Calculated properties

DyNiGe2 (No. 71) | PBE (remark: 4f moments left out) | magnetic moment 0.00 μB/atom
GdInO3 (No. 62) | r2SCAN | mean atomic volume 13.2 Å^3/atom [observed: GdInO3 (P63cm): volume = 14.27 Å³/atom (273 K, diffraction)]
Rb2Ag(CN)2 (P-1) | r2SCAN | calculated bandgap 2.84 eV
LaY3O6 (No. 146) | r2SCAN | magnetic moment 0.00 μB/atom
NaVCl3 (No. 62) | r2SCAN+rVV10 | magnetic moment 0.00 μB/atom
KNb2O4 (Pmm2) | r2SCAN | mean atomic volume 14.5 Å^3/atom
FeNi6Ge (Fm-3m) | r2SCAN | largest atomic magnetic moment 3.25 μ_B | net magnetization 0.81 T | magnitude of the spin polarisation P at the Fermi energy 55 % | ferromagnetic stabilization energy relative to the lowest competing magnetic order 34 meV per magnetic atom
La2Ni3Si5 (No. 72) | r2SCAN | magnetic moment 0.00 μB/atom
LiBaInP2 (I-4m2) | HSEsol | magnetic moment 0.00 μB/atom
beta-Nb2N (No. 162) | r2SCAN | calculated density 8.21 g/cm3 | E_compound − E_competing phases -152 meV per atom | crystal binding energy relative to isolated atoms 6.94 eV per atom | Fermi-level density of states 0.37 per eV per atom [observed: Nb2N (hexagonal, P63/mmc): density = 8.31 g/cm³ (theoretical (X-ray) density)]
NbSiSe4Br4 (No. 2) | r2SCAN+D4 | mean atomic volume 31.0 Å^3/atom
Ca2CuO3 (No. 71) | r2SCAN | calculated minimum vertical gap between the valence and conduction bands 1.34 eV
CrVICl3 (No. 15) | a study of an altermagnet's splitting in HSE06 (with r2SCAN+U+rVV10's k-mesh correction) | mean altermagnetic spin-splitting energy calculated with the HSE06 hybrid functional 0.058 eV
Cr2MnSi6 (Immm) | PBE | calculated density 5.09 g/cm3 | crystal binding energy relative to isolated atoms 4.74 eV per atom | Fermi-level density of states 0.06 per eV per atom
Tb2(O2)3 (No. 167) | r2SCAN (remark: 4f moments left out) | magnetic moment 0.00 μB/atom
MnRuRhAs (No. 129) | r2SCAN | largest atomic magnetic moment 3.82 μ_B | net magnetization 1.04 T | magnitude of the spin polarisation P at the Fermi energy 76 % | ferromagnetic stabilization energy relative to the lowest competing magnetic order 48 meV per magnetic atom
chalcostibite CuSbS2, treated as non-magnetic | PBE | E_f -0.26 eV per atom [observed: CuSbS2 (Pnma): formation enthalpy = -126.9 kJ/mol (powder, 298 K, EMF with a Cu+ solid electrolyte)]
MgScGaO4 (R3m) | r2SCAN | magnetic moment 0.00 μB/atom
TbAuIn (No. 194), treated as non-magnetic | r2SCAN | mean atomic volume 23.0 Å^3/atom [observed: TbAuIn (P-62m): volume = 22.49 Å³/atom (diffraction)]
VSbO4 (No. 109) | spin-polarised G0W0@HSE06 | energy of the lowest unoccupied d state relative to the CBM (G0W0 on HSE06) 1.02 eV
Si2O4N (Cm) | r2SCAN | mean atomic volume 15.3 Å^3/atom
EuOsB4 (No. 65) | r2SCAN | calculated density 10.15 g/cm3 | E_compound − E_competing phases 56 meV per atom | crystal binding energy relative to isolated atoms 6.29 eV per atom | Fermi-level density of states 0.39 per eV per atom
Ba2CaWO6 (No. 148) | r2SCAN | mean atomic volume 14.8 Å^3/atom [observed: Ba2CaWO6 (I4/m): volume = 14.81 Å³/atom (diffraction)]
TlLu2F7 (No. 65) | r2SCAN | E_f -3.90 eV per atom